First-principles data

In the lab, MgSiN2 (Pna21) shows a band gap of 5.6 eV (X-ray emission and absorption). Within HSE06 hybrid DFT, orthorhombic MgSiN2 in Pna21 is found to have a calculated band gap Eg of 5.55 eV.
MgNa2Nb4O8 in P2/m, no. 10 was studied in HSE06 hybrid DFT, where its calculated band gap Eg equals 2.19 eV.
CsScTe2 in R-3m was studied in HSE06 hybrid DFT, where its calculated band gap Eg equals 1.53 eV.
Within HSE06 hybrid DFT, Mo3NaSe5Tc3Te3 in R3, no. 146 is found to have a calculated band gap Eg of 1.25 eV.
Ca4Pb3Ti3Ta5O24F3 in P1 was studied in HSE06 hybrid DFT, where its calculated band gap Eg equals 3.61 eV.
Within HSE06 hybrid DFT, Se8Tl4Zr3 in R-3m, no. 166 is found to have a calculated band gap Eg of 0.13 eV.
Si6TaV2 in C222, no. 21 was studied in revTPSS, where its calculated band gap Eg equals 0.00 eV.
Within HSE06 hybrid DFT, STe8 in C2, no. 5 is found to have a calculated band gap Eg of 1.24 eV.
FeO4Sb in I41md, no. 109 was studied in HSE06 hybrid DFT, where its calculated band gap Eg equals 2.86 eV.
Within r2SCAN meta-GGA, GaN4O2PSi2 in P1, no. 1 is found to have a calculated band gap Eg of 5.03 eV.
Cu3TaTe3Se in R3m was studied in HSE06 hybrid DFT, where its calculated band gap Eg equals 1.70 eV.
Measurements on CdSe2Zn (alloy, F-43m) find a band gap of 2.1 eV (experimental value quoted from Adachi's 2009 compilation). CdSe2Zn in P-4m2, no. 115 was studied in HSE06 hybrid DFT, where its calculated band gap Eg equals 1.84 eV.
Ge2SnTe3 in Cm, no. 8 was studied in HSE06 hybrid DFT, where its calculated band gap Eg equals 0.67 eV.
CuSn2SbTe3Se in R3m was studied in HSE06 hybrid DFT, where its calculated band gap Eg equals 0.31 eV.
When CdGeP2 (I-42d) is measured, the band gap is 1.72 eV. CdGeP2 chalcopyrite was studied in HSE06 hybrid DFT, where its calculated band gap Eg equals 1.67 eV.
O3RhSc in R3c, no. 161 was studied in r2SCAN meta-GGA, where its calculated band gap Eg equals 1.60 eV.
Lu2MgO6Ti in P21/c, no. 14 was studied in HSE06 hybrid DFT, where its calculated band gap Eg equals 5.01 eV.
Within r2SCAN meta-GGA, RaO in P63/mmc is found to have a calculated band gap Eg of 2.61 eV.
In experiments on BaO3Zr (Pm-3m), the band gap is 4.97 eV (powder, 295 K, diffuse reflectance). cubic perovskite BaO3Zr was studied in DD-r2SCANH with spin-orbit coupling, where its calculated band gap Eg equals 5.59 eV.
LiAlSi2P4 in I-4 was studied in HSE06 hybrid DFT, where its calculated band gap Eg equals 1.95 eV.
Be2GaLiTe4 in I-42m, no. 121 was studied in HSEsol, where its calculated band gap Eg equals 2.00 eV.
Within r2SCAN+rVV10, PtSSn in Pca21, no. 29 is found to have a calculated band gap Eg of 0.77 eV.
Co3Fe3Ni2 in Pmmm, no. 47 was studied in r2SCAN meta-GGA, where its calculated band gap Eg equals 0.00 eV.
In the lab, AgInSe2 (chalcopyrite, I-42d) shows a band gap of 1.24 eV (300 K). Within r2SCAN+rVV10, AgInSe2 in Pmc21, no. 26 is found to have a calculated band gap Eg of 0.25 eV.
Rb4NaLu3Ta2O12 in C2 was studied in r2SCANh, where its calculated band gap Eg equals 4.96 eV.
Experiment gives Gd2O3 (C2/m) an optical gap of 5.1 eV (roughly, at an unstated temperature, by electron energy-loss spectroscopy, on a thinned polycrystal). Within HSE06 hybrid DFT, monoclinic Gd2O3 in C2/m, no. 12 is found to have a calculated band gap Eg of 5.29 eV.
Within HSE06 hybrid DFT, CsF4Hg in C2/c, no. 15 is found to have a calculated band gap Eg of 1.93 eV.
Experiment gives B2Ir3La (P6/mmm) a band gap of 0 eV (CaCu5 type (hP6), a metal, no gap). B2Ir3La in P6/mmm, no. 191 was studied in r2SCAN meta-GGA, where its calculated band gap Eg equals 0.00 eV.
TiNbO3N in P21 was studied in r2SCAN meta-GGA, where its calculated band gap Eg equals 2.34 eV.
Within HSE06 hybrid DFT, NbVO5 in P4 is found to have a calculated band gap Eg of 3.31 eV.
CaHfZrN3 in C2/m was studied in GGA-PBEsol, where its calculated band gap Eg equals 0.00 eV.
Within DD-r2SCANH with spin-orbit coupling, O6RbTe2 in R-3m, no. 166 is found to have a calculated band gap Eg of 2.10 eV.